{"compound": "GeSb2Se4", "space_group": "R3m, no. 160", "method": "rev-vdW-DF2", "density [g/cm³]": 5.755, "⟨dNN⟩ [Å]": 2.792, "a [Å]": 4.023, "c lattice constant [Å]": 39.02, "average distance from the Se site to the atoms in its nearest-neighbour shell [Å]": 2.909}
{"compound": "Ti5SnC6", "space_group": "C2/m, no. 12", "method": "DFT-PBE", "density [g/cm³]": 5.542, "⟨dNN⟩ [Å]": 2.171, "a [Å]": 16.16, "b lattice parameter [Å]": 3.122, "c lattice constant [Å]": 5.403, "β (conventional cell) [°]": 109.0}
{"compound": "wurtzite InP", "space_group": "P63mc", "method": "DFT-PBEsol", "density [g/cm³]": 4.770, "⟨dNN⟩ [Å]": 2.543, "a [Å]": 4.149, "c lattice constant [Å]": 6.810, "average P-site bond length (4 nearest neighbors) [Å]": 2.545, "experiment": "InP (F-43m): density = 4.787 g/cm³ (300 K); InP (P63mc): a = 4.142, c = 6.801 Å (nanostructure, X-ray diffraction)"}
{"compound": "MoReSe4", "space_group": "P-6m2, no. 187", "method": "PBE+D3(BJ)", "density [g/cm³]": 8.499, "⟨dNN⟩ [Å]": 2.527, "a [Å]": 3.271, "c lattice constant [Å]": 12.61, "average Se-site bond length (3 nearest neighbors) [Å]": 2.527}
{"compound": "CrMoO6", "space_group": "Pmm2, no. 25", "method": "DFT-PBE", "density [g/cm³]": 3.313, "⟨dNN⟩ [Å]": 1.729, "a [Å]": 3.600, "b lattice parameter [Å]": 7.126, "c lattice constant [Å]": 4.766, "average Cr-site bond length (5 nearest neighbors) [Å]": 1.763}
{"compound": "Li2AuCl3", "space_group": "P-3m1, no. 164", "method": "DFT-PBEsol", "density [g/cm³]": 4.916, "⟨dNN⟩ [Å]": 2.584, "a [Å]": 3.663, "c lattice constant [Å]": 9.221, "average Li-site bond length (6 nearest neighbors) [Å]": 2.556}
{"compound": "B2 CaCd", "method": "DFT-PBEsol", "density [g/cm³]": 4.728, "⟨dNN⟩ [Å]": 3.264, "a [Å]": 3.769, "average Cd-site bond length (8 nearest neighbors) [Å]": 3.264, "experiment": "a = 3.83 Å (bcc)"}
{"compound": "3C-SiC", "space_group": "F-43m, no. 216", "system": "-1.2% strain applied along the [001] axis", "method": "DFT-PBEsol", "density [g/cm³]": 3.233, "⟨dNN⟩ [Å]": 1.884, "shortest bond length from Si to its first coordination sphere [Å]": 1.884, "first-shell Si bond distance (max.) [Å]": 1.884, "average transverse strain [%]": 0.322, "experiment": "unstrained SiC (3C, F-43m): density = 3.2 g/cm³ (300 K)"}